First-principles data

TaMoCo5Pt (P1)
functional: EAM (force field)
S-wave velocity of the polycrystalline material: 1.874 km/s
elastic-constant Debye temperature TD: 270.1 K

C₄H₁₂Br₂CuN₂₀ (P4nc), with the lattice vectors of C₄H₁₂Cl₂CuN₂₀
functional: PBEsol+D3(BJ)
maximum atom-resolved spin moment: 0.597 Bohr magnetons

GaNiCo₈Ta₂ (P3m1)
functional: MACE-MPA-0 (machine-learned potential)
V/N: 12.3 Å³ per atom

PbS (Cmcm)
functional: r2SCAN+rVV10
mh* (harmonic average over directions): 0.226 m0
experiment: PbS (Fm-3m): hole mass = 0.1 m_e (approximate)

bcc iron
functional: EAM (force field)
G_VRH: 80.37 GPa
Hill-averaged Young's modulus: 207.7 GPa
elastic tensor component C11: 227.7 GPa
elastic tensor component C12: 135.7 GPa
elastic tensor component C44: 116.8 GPa
ν (Hill average): 0.292
experiment: shear modulus = 81.4 GPa (polycrystal, 293 K, soft), Young's modulus = 211 GPa (ferrite (bcc), 293 K, dynamic technique), C11 = 237 GPa (bcc, 250 K), C12 = 141 GPa (α, single crystal), C44 = 116 GPa (α (ferrite), single crystal), Poisson's ratio = 0.28 (welded)

rutile-type iridium dioxide
functional: LDA
V/N: 10.4 Å³ per atom
experiment: volume = 10.68 Å³/atom (diffraction)

SnCu₂Sb (Amm2)
functional: mBEEF
remark: doubtful: it includes the strain energy of another functional's geometry
ΔEf: 0.03 eV atom⁻¹

ScSr₂O₃F (P4/nmm)
functional: r²SCAN
electron band mass: 0.49 m0